Computed values

zinc oxide (F-43m, No. 216), (111) in-plane biaxial strain of -1.5% / Tersoff (force field) / average volume per atom 11.6 Å³ per atom [expt.: unstrained ZnO (P63mc): volume 11.80 Å³/atom (diffraction)]
In2GaAlO6 (Cm), +1.12% shear strain between [100] and [010] / GGA-PBEsol / computed min. direct gap 2.084 eV
LiTi (P4/nmm, No. 129) / WC / average volume per atom 17.8 Å³ per atom
VInY$_{2}$O$_{7}$ (Cm, No. 8) / HSE / computed min. direct gap 4.757 eV
ScAuSi (P-6m2), -1.5% biaxial strain in the (0001) plane, other dimensions held / r²SCAN (remark: doubtful: the average over energy may be far from the value at the Fermi level itself, and can even change the other way) / density of electronic states g(E) within roughly 0.2 eV on either side of the Fermi level 0.233 states/eV per atom
bismuth sulfide, isolated sheet, +2.4% in-plane biaxial strain / GGA-PBEsol (remark: without LO-TO splitting) / highest Γ-point phonon frequency 248 cm-1
NiMo (P-6m2, No. 187) / GGA-PBEsol (remark: without LO-TO splitting) / highest Γ-point phonon frequency 262 cm-1
ZrHfGe$_{2}$O$_{8}$ (I-4m2, No. 119) / RPBE+U / directionally averaged hole effective mass (harmonic mean) 2.551 m_e
In$_{2}$GeSiO$_{7}$ (Cm, No. 8), (001) in-plane biaxial strain of -0.75% / GGA-PBEsol / lattice parameter a 6.550 Å / b 8.705 Å / length of lattice vector c 4.878 Å / ρ 5.391 g/cm³ / average nearest-neighbor distance 1.762 Å / minimum first-shell coordination distance d$_{min}$ of In 2.087 Å
tetragonal barium titanate (P4mm, No. 99), [100] axis strained uniaxially by -1% / HSE / computed min. direct gap 3.811 eV [expt.: unstrained BaTiO3 (tetragonal, P4mm): smallest direct gap 3.05 eV (single crystal, 298 K, from k^2 extrapolation, optical absorption edge)]
AlGa$_{3}$O$_{6}$ (R3, No. 146) / GGA-PBEsol / lattice parameter a 4.950 Å / length of lattice vector c 13.35 Å / ρ 5.842 g/cm³ / average nearest-neighbor distance 1.909 Å
NbZnLa$_{2}$O$_{6}$ (P4/mmm, No. 123) / GGA-PBEsol / density of electronic states g(E) within roughly 0.2 eV on either side of the Fermi level 0.378 states/eV per atom
Hf$_{2}$LaNaO$_{6}$ (Imm2, No. 44) / SevenNet-0 (machine-learned potential) / average volume per atom 13.5 Å³ per atom
Al$_{5}$InP$_{6}$ (Cm, No. 8) / GGA-PBE / directionally averaged hole effective mass (harmonic mean) 0.412 m_e
PbGe$_{4}$Se$_{3}$Te$_{2}$ (R3m, No. 160), (0001) in-plane biaxial strain of +2.4% / DFT-LDA (remark: doubtful: the gap is so narrow that the bands may be inverted) / electron effective mass m* 0.17 m_e
Ga2NAs (P3m1), at 2 GPa / rev-vdW-DF2 / average volume per atom 15.7 Å³ per atom
RbScCo2F10 (Pmma) / PBE+U / ΔH$_{f}$ -2.88 eV/atom
HfTi3O8 (Cmmm), -1% biaxial strain in the (001) plane / GGA-PBEsol / lowest zone-center optical phonon frequency (negative if imaginary) -65.86 cm-1 / one-third of the trace of the high-frequency dielectric tensor 7.064 / directionally averaged long-wavelength refractive index 2.658
nickel chloride, isolated sheet / TPSS / maximum local spin moment 1.500 Bohr magnetons
molybdenum ditelluride, isolated sheet / revPBE+SOC / lowest zone-center optical phonon frequency (negative if imaginary) 112.2 cm-1
silica (C2/c, No. 15), [100] axis strained uniaxially by -1.5% / r²SCAN (remark: doubtful) / directionally averaged hole effective mass (harmonic mean) 3.082 m_e
β-silicon carbide / MEAM (force field) / compression modulus 230 GPa [expt.: bulk modulus 225 GPa (cubic)]
Al$_{2}$B$_{2}$N$_{3}$P (P3m1, No. 156) / PBE+D3 (remark: doubtful: it includes the strain energy of another functional's geometry) / ΔH$_{f}$ -0.24 eV/atom
Co$_{6}$WTa (P4/mmm, No. 123), (001) in-plane biaxial strain of -2.4% / GGA-PBEsol / density of electronic states g(E) within roughly 0.2 eV on either side of the Fermi level 0.953 states/eV per atom / strain energy 20.90 meV atom⁻¹ / ⟨σ$_{∥}$⟩ (tension positive) -12.59 GPa
TiWC$_{2}$ (P3m1, No. 156), in the WSiC$_{2}$ lattice / GGA-PBE / density of electronic states g(E) within roughly 0.2 eV on either side of the Fermi level 0.636 states/eV per atom / Fermi velocity averaged over the Fermi surface 3.327 10⁵ m/s
BaAl2NbO6 (R32) / GGA-PBE (remark: doubtful: it includes the strain energy of another functional's geometry) / ΔH$_{f}$ -2.44 eV/atom
TaTiO$_{4}$ (P-4m2, No. 115) / GGA-PBEsol / density of electronic states g(E) within roughly 0.2 eV on either side of the Fermi level 0.730 states/eV per atom / spin polarization P close to the Fermi level 81.68 % / maximum local spin moment 0.521 Bohr magnetons
ZrNbF6 (Fm-3m), +0.5% biaxial strain in the (111) plane / GGA-PBE / density of electronic states g(E) within roughly 0.2 eV on either side of the Fermi level 1.089 states/eV per atom / strain energy 0.031 meV atom⁻¹ / ⟨σ$_{∥}$⟩ (tension positive) 0.109 GPa
B$_{2}$NP (R3m, No. 160), (11-20) in-plane biaxial strain of -0.8% / GFN1-xTB (tight binding) / strain energy 2.033 meV atom⁻¹ / ⟨σ$_{∥}$⟩ (tension positive) -4.597 GPa
ReMoSe$_{4}$ (P-6m2, No. 187) / DFT-LDA (remark: doubtful: it includes the strain energy of another functional's geometry) / ΔH$_{f}$ -0.35 eV/atom
SnCd$_{2}$SiO$_{6}$ (R3, No. 146) / MACE-MPA-0 (machine-learned potential) / elastic stiffness coefficient c$_{44}$ 21.27 GPa / Poisson's ratio from the Hill-averaged bulk and shear moduli 0.358 / aggregate compressional wave velocity V$_{P}$ 5.503 km/s / polycrystalline transverse sound velocity 2.587 km/s / Debye temperature from elastic constants 377.2 K
PbAl2ZrO6 (R32), on the lattice of BaAl2ZrO6 / r²SCAN / average nearest-neighbor distance 1.992 Å / average nearest-neighbor distance at the 12-coordinate Pb site 2.708 Å